Computed values

BaSrYTaO6 (I-4); LAK (remark: doubtful: it includes the strain energy of another functional's geometry); formation energy: -3.53 eV per atom
Y2Ag6Al (C2/m, #12); DFT-PBEsol; volume: 19.6 Å³ per atom
La3Rh2ZnGa2 (Cm); DFT-PBEsol; density: 7.733 g/cm³; mean distance to the nearest neighbour: 2.806 Å; lattice constant a: 14.11 Å; lattice constant b: 8.128 Å; lattice constant c: 7.123 Å; β of the conventional cell: 119.5 °
InAl2Ga2Sb5 (Cm), Cm order; DFT-r2SCAN; formation energy: -0.23 eV per atom
SbB3N4 (Cm); GFN1-xTB (tight binding); volume: 9.3 Å³ per atom
alpha-nickel(II) molybdate (C2/m, #12), +0.8% biaxial strain in the (001) plane; DFT-HSE06; lattice constant a: 9.675 Å; lattice constant b: 8.855 Å; lattice constant c: 7.599 Å; density: 4.897 g/cm³; mean distance to the nearest neighbour: 1.820 Å; shortest distance from Ni to its first shell of neighbours: 2.015 Å [measured: NiMoO4 (C2/m): a = 9.566, b = 8.734, c = 7.649 Å (single crystal, 298 K, X-ray diffraction, on the paper's own axes)]
CdAl2O4 (Imma); PET-OMat-S (machine-learned potential); shear modulus (Hill average): 78.90 GPa; Young's modulus (Hill average): 205.6 GPa; Poisson's ratio (Hill average): 0.303; longitudinal speed of sound in a polycrystal: 7.472 km/s; transverse speed of sound in a polycrystal: 3.970 km/s; elastic Debye temperature: 595.4 K
WV2SnS8 (P2/m); DFT (LDA); net magnetic moment: 0.14 μB per atom
Ba2RuCdO6 (Fm-3m, #225); BEEF-vdW; net magnetic moment: 0.20 μB per atom
cubic ReO3 (Pm-3m); DFT-PBEsol; elastic Debye temperature: 593.1 K [measured: Debye temperature = 460 K (ReO3 type, calorimetric, from low-temperature specific heat)]
monoclinic disilver carbonate, -0.75% uniaxial strain along [100]; DFT-HSE06; computed band gap: 1.90 eV [measured: unstrained Ag2CO3 (monoclinic, P21/m): band gap = 2.5 eV]
KTlBr2 (R-3m); DFT-PBEsol; volume: 35.4 Å³ per atom
Y2TaP3O (Immm, #71); DFT (LDA); computed band gap: 0.00 eV
LiCu7O4 (C2/m, #12); DFT-PBEsol; volume: 12.4 Å³ per atom
zinc nitride fluoride (Zn2NF) (Fd-3m, #227); DFT-HSE06 (remark: doubtful: it includes the strain energy of another functional's geometry); formation energy: -0.75 eV per atom
ordered Ta0.5Nb0.5Mo (Pmmm, #47), -3% biaxial strain in the (010) plane; DFT-PBEsol (remark: without LO-TO splitting); highest zone-center phonon frequency: 278 cm⁻¹